Compound & Symmetry & measured & Functional & Remark & Result \\
\hline
K18Ni10Sn11O40 & P1, No. 1 & - & r2SCAN+U & the magnetic order is undecided & magnetization 0.22 T \\
Co2IrPd6Pt & P4/mmm, No. 123 & - & r²SCAN & - & magnetization 0.63 T; modulus of the electron spin polarization P(EF) 59 %; ferromagnetic stabilization energy relative to the lowest competing magnetic order 19 meV per magnetic atom \\
Fe2MnAl & I4/mmm & Fe2MnAl (L2_1, Fm-3m): saturation moment per atom = 0.395 μB & r²SCAN & - & magnetization 0.00 T; modulus of the electron spin polarization P(EF) 0.00 % \\
Lu2Pd & I4/mmm, No. 139 & - & r²SCAN & - & magnetization 0.00 T; modulus of the electron spin polarization P(EF) 0.00 % \\
TiRh3Al2 & Cmmm, No. 65 & - & r2SCAN-L & - & magnetization 0.00 T; modulus of the electron spin polarization P(EF) 0.00 % \\
Fe8TiO14 & R3, No. 146 & - & r2SCAN+U & - & magnetization 0.16 T; ferromagnetic stabilization energy relative to the lowest competing magnetic order -221 meV per magnetic atom \\
FeAl & P4/mmm, No. 123 & - & r²SCAN & - & magnetization 0.00 T; modulus of the electron spin polarization P(EF) 0.00 % \\
Sr2Cu2CoO2S2 & I4/mmm & - & r²SCAN & - & magnetization 0.00 T; ferromagnetic stabilization energy relative to the lowest competing magnetic order -98 meV per magnetic atom \\
Ta3WS8 & Cm & - & r2SCAN+rVV10 & the magnetic order is undecided & magnetization 0.00 T; modulus of the electron spin polarization P(EF) 0.00 %; ferromagnetic stabilization energy relative to the lowest competing magnetic order 0.0 meV per magnetic atom \\
RhVO4 & I41md & - & r2SCAN+U & - & magnetization 0.00 T \\
CoMn2O6 & P4_2/mnm, No. 136 & - & r2SCAN+U & - & magnetization 0.00 T; ferromagnetic stabilization energy relative to the lowest competing magnetic order -16 meV per magnetic atom \\
MgV4O10 & P-1, No. 2 & - & r2SCAN+U & the magnetic order is undecided & magnetization 0.13 T; ferromagnetic stabilization energy relative to the lowest competing magnetic order 0.0 meV per magnetic atom \\
Ca3BeV12O32 & P1, No. 1 & - & HSE06 & the magnetic order is undecided & magnetization 0.07 T; ferromagnetic stabilization energy relative to the lowest competing magnetic order 0.0 meV per magnetic atom \\
Sr3Co2O6 & C2/m, No. 12 & Sr3Co2O6 (R-3c): saturation moment per atom = 0.4091 μB (powder, in a saturating field, SQUID magnetometry) & r2SCAN+U & - & magnetization 0.00 T \\
CaCu5-type ThCo5 & - & saturation moment per atom = 0.783 μB (0 K) & r²SCAN & - & magnetization 0.96 T; modulus of the electron spin polarization P(EF) 72 % \\
CuTa12Mo11O48 & Fmmm & - & r2SCAN+U & the magnetic order is undecided & magnetization 0.04 T \\
CuNi4O5 & I4/m, No. 87 & - & r2SCAN+U & - & magnetization 0.00 T; ferromagnetic stabilization energy relative to the lowest competing magnetic order -103 meV per magnetic atom \\
angelellite (Fe4O3(AsO4)2) & P-1 & - & r²SCAN & - & magnetization 0.00 T; ferromagnetic stabilization energy relative to the lowest competing magnetic order -211 meV per magnetic atom \\
Mn5O8 & R-3m, No. 166 & - & r2SCAN+U & - & magnetization 1.59 T; ferromagnetic stabilization energy relative to the lowest competing magnetic order 2.8 meV per magnetic atom \\